Calculated properties

Ba3Ta2CrO9 (P-3m1) was studied in DFT-PBEsol, where its C13 equals 110.9 GPa, its C33 equals 310.0 GPa, its C44 equals 109.9 GPa, its largest local magnetic moment (spin contribution) equals 2.049 μB, its Voigt-Reuss-Hill Poisson ratio ν_VRH equals 0.252 and its polycrystalline P-wave velocity equals 6.192 km s⁻¹. Ti17O47 (P2/m) was studied in DFT-PBEsol, where its mean distance between the Ti site and its first-shell neighbors equals 1.938 Å. Within DFT-HSE06, BaSrMgS2I2 (Cmmm) is found to have a computed E_g of 3.2 eV. NpF3 (P63/m) was studied in SevenNet-0+D3(BJ) (machine-learned potential) (remark: without LO-TO splitting), where its highest-frequency Γ mode without LO–TO splitting equals 357 cm^-1. ScZrTaO6 (P42nm) was studied in DFT-HSE06, where its computed E_g equals 4.6 eV. Pb2HfZrO6 (Fm-3m) was studied in SevenNet-l3i5 (machine-learned potential), where its cell volume per atom equals 15 Å3/atom. As measured, MnRhCoGe (LiMgPdSn-type (Y-type) cubic Heusler, F-43m) has a saturation moment per atom of 1.225 μB (5 K, vibrating sample magnetometry up to 50 kOe). Within DFT-PBEsol, MnRhCoGe (F-43m) (-1% uniaxial strain along [111]) is found to have a total magnetic moment per atom of 1.3 μB/atom. Within r2SCAN+rVV10, IrNiCu2 (C2/m) (remark: doubtful: it includes the strain energy of another functional's geometry) is found to have an E_form of 0.1 eV atom⁻¹. Pb4GeS5 (I4) (-1.6% biaxial strain in the (001) plane) was studied in DFT-PBEsol, where its E_onset (α = 10 μm⁻¹) equals 1.198 eV, its reflectivity at 589 nm equals 49.97 %, its refractive index at a wavelength of 589 nm equals 5.075, its k at 589 nm equals 1.916, its refractive index at a wavelength of 193 nm equals 1.077 and its k at 193 nm equals 1.812. When CuN3 (tetragonal, I41/a) at ambient pressure is measured, the density is 3.26 g/cm³ (298 K). Within r2SCAN+rVV10, CuN3 (I41/amd) (P = 8 GPa) is found to have a lattice parameter a of 7.213 Å, a lattice constant c of 5.964 Å, a density of 4.519 g cm⁻³, an average distance from each atom to its closest neighbor of 1.381 Å, a min. Cu–1NN distance of 1.968 Å and a maximum first-shell Cu–neighbour separation r_max of 1.968 Å. Within DFT-HSE06, Be2Mg5ZnS8 (C2) is found to have a computed E_g (direct) of 4.461 eV. PtNi4 (I4/m) (+2.4% (001) biaxial strain) was studied in MEAM (force field), where its cell volume per atom equals 12 Å3/atom. UNiBi2 (P4/nmm) was studied in AM05 (remark: not the ground state), where its electronic DOS in a window of about ±0.2 eV centered on the Fermi energy equals 2.289 states/eV per atom, its spin polarisation in the vicinity of the Fermi level equals 79.98 % and its largest local magnetic moment (spin contribution) equals 1.862 μB. Within DFT-r2SCAN, Mg4Cd2STe5 (P3m1) is found to have an E_form of -0.8 eV atom⁻¹. Within MACE-MPA-0 (machine-learned potential), Pb2SnHgTe4 (P2/m) is found to have an E_form of -0.3 eV atom⁻¹. Sn5STe4 (R-3m) was studied in PET-OMat-S (machine-learned potential), where its E_form equals -0.3 eV atom⁻¹. InAl3STe5 (Cm) (P = 3 GPa) was studied in rMS-RPBEl, where its computed E_g (direct) equals 0.695 eV. CdSc2SnO6 (R3) was studied in PET-OMat-S (machine-learned potential), where its cell volume per atom equals 13 Å3/atom. Ca2MgTl4Al2 (P-1) (P-1 ordering, 33% unlike pairs) was studied in DFT-r2SCAN (remark: doubtful: it includes the strain energy of another functional's geometry), where its E_form equals -0.2 eV atom⁻¹. Within PBEsol+SOC, Sr3MgFe2O9 (P-3m1) is found to have a largest local magnetic moment (spin contribution) of 2.200 μB and a highest atom-resolved orbital moment m_L in absolute value of 0.003 μB. In experiments on Ti2Sn (P63/mmc), the volume is 17.81 Å³/atom (diffraction). Within SCAN, Ti2Sn (P63/mmc) is found to have a cell volume per atom of 18 Å3/atom. Within DFT-r2SCAN, Cu2Al5 (I4/mmm) (-1.5% (100) biaxial strain) is found to have a cell volume per atom of 14 Å3/atom. Within DFT-r2SCAN, MgPd4Zn2Ga (Cmmm) is found to have an electronic DOS in a window of about ±0.4 eV centered on the Fermi energy of 0.299 states/eV per atom and an energy relative to the P4/mmm ordering of -0.137 meV per atom. Within HLE17, Ba2PrRuO6 (P4/mmm) is found to have a total magnetic moment per atom of 0.4 μB/atom. Within MACE-MPA-0 (machine-learned potential), Ti2NbAl (P4/mmm) (remark: without LO-TO splitting) is found to have a highest-frequency Γ mode without LO–TO splitting of 263 cm^-1. Within DFT-HSE06, SiGe4C3 (I-42m) (+1.5% (100) biaxial strain) is found to have a cell volume per atom of 14 Å3/atom. Pd4NiCuSn2 (Pmmm) was studied in SevenNet-0 (machine-learned potential), where its E_form equals -0.4 eV atom⁻¹. Sc5GaN6 (C2/m) (+2% biaxial strain in the (001) plane) was studied in MS1 (remark: doubtful), where its conduction-band effective mass equals 0.34 mₑ. WZnAl2 (I4/mmm) was studied in PET-OMAD-S (machine-learned potential), where its cell volume per atom equals 14 Å3/atom. MgAl2SnO6 (P-3m1) was studied in rev-vdW-DF2, where its cell volume per atom equals 11 Å3/atom. Within SOGGA11, Ba2CdBi2 (Cmc21) (at the lattice parameters of Ba2MgBi2) is found to have a computed E_g of 0.3 eV. Within GW (G₀W₀@PBE), KH2PO3S (Cm) is found to have a computed E_g of 7.4 eV.